First-principles data

Pb2SSe (11-20) (R-3m), 8.5 Å film
functional: DFT (PBEsol)
ionization potential: 4.7 eV

gallium telluride, 2D sheet
functional: PBE+D3
ionization potential: 5.1 eV

boron nitride (P-6m2), 2D sheet, 1 layer
functional: rev-vdW-DF2
ionization potential: 6.0 eV

zinc-blende CuCl (F-43m), (110) surface, 9.6 Å film
functional: DFT-LDA
remark: doubtful: the cells may differ in a second way, such as a distortion that only some of them made, so their differences needn't come from the stated change
ionization potential: 5.5 eV

Ga4P2AsSb (010) (Cm), 4.0 Å film
functional: DFT (PBEsol)
ionization potential: 5.3 eV

Bi2Sb2S3Te3 (Cm), 2D sheet, 1 layer
functional: SCAN
ionization potential: 5.6 eV

HZO (010) (Pc), 5.0 Å film
functional: r2SCAN meta-GGA
ionization potential: 7.5 eV

Sr2ZrTiO6 (I4/m), (100) surface, 11.2 Å film
functional: LDA+U
ionization potential: 6.2 eV

AsSbI6 (R3), 2D sheet, 1 layer
functional: r2SCAN+rVV10
ionization potential: 6.2 eV

titanium tin oxide (TiSnO4) (Cmmm), (010)-oriented surface, 6.7 Å film
functional: DFT-LDA
ionization potential: 7.8 eV

lonsdaleite (carbon) (P6_3/mmc), (0001)-oriented surface, 12.5 Å film, hydrogen-capped
functional: r2SCAN+D3(BJ)
ionization potential: 3.2 eV

zinc blende tin carbide (110) (F-43m), 5.3 Å film, hydrogen-capped
functional: DFT-LDA
ionization potential: 4.9 eV

sodium copper chloride (NaCuCl2) (P3m1), (11-20)-oriented surface, 8.1 Å film
functional: PBE+D2
ionization potential: 4.6 eV

zinc-blende CdTe (F-43m), (110) surface, 9.1 Å film
functional: HSE06@PBE
ionization potential: 5.6 eV
lab value: ionisation energy = 5.78 eV ((110) face)

trigonal tellurium (0001), 5.9 Å film
functional: DFT-LDA
ionization potential: 5.7 eV
lab value: Te (P3121): ionisation energy = 4.9 eV (photoemission threshold)

AlGa3Te2SeS, 2D sheet
functional: DFT (PBEsol)
remark: doubtful
ionization potential: 4.9 eV

Tl2O (R-3m), sheet, 4 layers
functional: rev-vdW-DF2
ionization potential: 4.9 eV

Bi2Te3 (R-3m), sheet, 2 layers
functional: HSE06@PBE
ionization potential: 5.1 eV
lab value: Bi2Te3 (R-3m): ionisation energy = 5.3 eV (photoemission threshold)

CaCd2C3N6 (010) (C2/m), 10.7 Å film
functional: DFT (PBEsol)
ionization potential: 5.4 eV

Ga2AsP (010) (Cm), 17.6 Å film
functional: DFT (PBE)
ionization potential: 5.0 eV

t-hafnia (100), 7.0 Å film
functional: DFT-LDA
ionization potential: 6.0 eV

rock salt strontium sulfide (110), 12.9 Å film
functional: DFT (PBE)
ionization potential: 4.1 eV

gallium antimonide-I (110), 4.3 Å film
functional: DFT (PBEsol)
ionization potential: 4.8 eV
lab value: ionisation energy = 4.76 eV (single crystal, (110) face, photoelectric threshold)

gallium(II) sulfide (R-3m), 2D sheet, 3 layers
functional: DFT-LDA
ionization potential: 5.8 eV
lab value: GaS (P63/mmc): ionisation energy = 6.5 eV

2H-molybdenum ditelluride (P6_3/mmc), 2D sheet, 4 layers
functional: DFT-LDA
ionization potential: 5.0 eV
lab value: MoTe2 (P63/mmc): ionisation energy = 4.9 eV ((0001) face, photoemission)

Cd2SeTe (11-20) (R3m), 8.9 Å film
functional: HSE06@PBE
ionization potential: 5.9 eV

germanium diselenide (010) (Fdd2), 9.7 Å film
functional: DFT-LDA
ionization potential: 6.0 eV

baddeleyite-type NbNO (010), 10.0 Å film
functional: RPBE
ionization potential: 3.0 eV

WSSe, Bi_Se in a sheet, 14.3% Bi
functional: HSE06 hybrid DFT
remark: doubtful
ionization potential: 5.0 eV

beta-silicon nitride (0001) (P6_3/m), 4.4 Å film
functional: HSE06@PBE
ionization potential: 6.8 eV

GaAlS3 (Cc), (010) surface, 12.8 Å film
functional: DFT (PBEsol)
ionization potential: 6.4 eV

rock-salt ZnO (Fm-3m), (001) surface, 8.5 Å film
functional: PBEsol+D3(BJ)
ionization potential: 4.9 eV
lab value: ZnO (P63mc): ionisation energy = 7.47 eV